crystal	symmetry	system	lab value	functional	result
ordered Si0.5Ge0.5	P4_322	uniaxially strained by +2.4% along [001]	-	HSEsol	theoretical lowest direct bandgap 0.922 eV
CaAl4As4Se	R3m	-	-	B3PW91	theoretical lowest direct bandgap 2.334 eV
chalcopyrite MgSiP2	-	uniaxially strained by +2% along [110], zero transverse strain	unstrained MgSiP2 (chalcopyrite, I-42d): band gap 2.03 eV (298 K, pseudodirect, E perpendicular to c, photoconductivity)	BLYP	theoretical lowest direct bandgap 1.718 eV
GaAl2BAs4	Amm2	lattice fixed to that of GaAl2BP4	-	LDA	theoretical lowest direct bandgap 0.461 eV
MgZnGe2As4	Pc	-	-	HSE06	theoretical lowest direct bandgap 1.211 eV
CaAuF5	P-1	-1% biaxial strain in the (001) plane	-	DD-RSH-CAM	theoretical lowest direct bandgap 8.996 eV
GaB2N2P	I-4m2	+1.2% (001) biaxial strain	-	PBEsol+D3	theoretical lowest direct bandgap 0.791 eV
Ca3MgO4	Cmmm	uniaxially strained by +0.8% along [001]	-	DD-RSH-CAM	theoretical lowest direct bandgap 7.312 eV
ordered Cd0.5Hg0.5Te	R3m	-	-	HSE06	theoretical lowest direct bandgap 0.548 eV
InAlSb2	P-4m2	-	-	HISS+SOC	theoretical lowest direct bandgap 1.349 eV
Na3AlGa2O6	C2/m	-	-	HSE06	theoretical lowest direct bandgap 5.753 eV
Ga2S3	Imm2	+0.5% (001) biaxial strain	unstrained Ga2S3 (monoclinic, Cc): band gap 3.05 eV (single crystal, 300 K, thermoreflectance)	HSE06	theoretical lowest direct bandgap 2.752 eV
ZnPbF6	R-3	-	-	PBE0+SOC	theoretical lowest direct bandgap 4.973 eV
Fr2BaCl4	I4/mmm	-	-	MS0	theoretical lowest direct bandgap 5.128 eV
AlBiO3	C2/m	under biaxial strain of +2% in the (001) plane, other dimensions fixed	-	GW (G₀W₀@r²SCAN)	theoretical lowest direct bandgap 4.791 eV
InAl3Sb4	P-43m	at 1 GPa	-	evGW0@r²SCAN	theoretical lowest direct bandgap 1.541 eV
Bi2S3	P2_1/m	-	Bi2S3 (Pnma): smallest direct gap 1.7 eV (electrodeposited film)	SCAN+rVV10	theoretical lowest direct bandgap 1.440 eV
LiBa2AgP2	P-6m2	-	-	HSE06	theoretical lowest direct bandgap 1.379 eV; harmonic mean of the directional hole effective masses 0.203 mₑ
RbPbIrH6	P3m1	-	-	DD-r²SCANH	theoretical lowest direct bandgap 3.826 eV
Au2ZnSiSe2Te2	C2	-	-	AM05	theoretical lowest direct bandgap 1.495 eV
HfHgS2	P3m1	-	-	rSCAN	theoretical lowest direct bandgap 0.521 eV
SnGe5Si2	Cmm2	-	-	HSE03	theoretical lowest direct bandgap 0.424 eV
BaAg2S2	P-3m1	-	-	r²SCAN	theoretical lowest direct bandgap 1.376 eV
CdHg2Zn2Te5	R3m	-	-	B1WC	theoretical lowest direct bandgap 0.739 eV